DFT results

Compound & Symmetry & Theory & Volume [Å³/atom] & measured \\
\hline
Nb2O5 & Cmmm & DFT (PBEsol) & 14 & Nb2O5 (C2/c): volume 11.91 Å³/atom (diffraction) \\
BiAlO$_{3}$ & R3m, no. 160 & TPSS & 11 & - \\